Computed values

compound & symmetry & system & measured & theory & remark & result \\
\hline
SnSiGe2 & R3m & (11-20) surface, 4.2 Å film, hydrogen-capped & - & rev-vdW-DF2 & doubtful: it includes the strain energy of another functional's geometry & surface energy γ relative to the bulk crystal and gas-phase H$_2$ 0.407 J/m² \\
rutile SnO$_2$ & P4$_2$/mnm & $\mathrm{V_{Sn}}^{×}$, 24-atom cell & - & PBEsol+D3(BJ) & - & total magnetic moment per cell 4 μB; maximum local spin moment 0.649 μB \\
Ga$_2$AlB$_3$N$_3$P$_3$ & P31m & - & - & PBE & - & crystallographic density D$_x$ 3.885 g/cm^3; mean nearest-neighbour (NN) spacing 1.783 angstrom; unit-cell edge length a 5.535 angstrom; c-axis length 5.377 angstrom; mean bond length at the Al site for 3-fold coordination 1.905 angstrom; mean bond length at the Ga site for 3-fold coordination 1.992 angstrom \\
Sn$_2$GeSiO$_8$ & Pmmm & - & - & PBE & - & harmonic average of the effective mass of holes over crystal directions 1.538 m_0; highest phonon frequency at q = 0 for the cell used in the calculation 791.0 1/cm \\
TiZrSi$_2$(100) surface & Pmn2$_1$ & 3.7 Å film & - & PBE & - & surface energy per unit area 1.88 J/m² \\
In$_4$Te$_2$SeS & Pm & two-dimensional structure, 1 layer & - & r²SCAN+SOC & - & m$_e$* 0.23 m_0 \\
Ti$_3$HfN$_2$(010) surface & Amm2 & 3.5 Å film & - & r2SCAN & - & near-Fermi-level density of states (DOS, window half-width ≈ 0.2 eV) 0.830 states/eV per atom \\
TaBaO$_3$ & Pm-3m & $\mathrm{V_{Ba}}^{×}$, 35-atom cell, from the pure elements & - & r2SCAN & doubtful: it includes the strain energy of another functional's geometry & E$_{form}$ 1.64 eV \\
alpha-Sn(001) surface & - & 4.9 Å film, hydrogen-capped & - & PBEsol & - & z$_{max}$ − z$_{min}$ of the non-H nuclei in the slab 3.162 angstrom; closest contact distance among atoms other than hydrogen 2.800 angstrom \\
In2Si2O7 & C2/m & - & volume 11.89 Å³/atom (300 K, diffraction) & PET-MAD-S 1.6 (machine-learned potential) & - & volume per atom 12.0 A^3/atom \\
AlZrC$_2$(110) surface & P4/mmm & 11.4 Å film & - & WC & - & near-Fermi-level density of states (DOS, window half-width ≈ 0.2 eV) 0.618 states/eV per atom \\
Cd$_2$SSe(010) surface & Pmc2$_1$ & 21.9 Å film & - & PBEsol+D3(BJ) & - & calculated minimum direct band gap 1.083 eV \\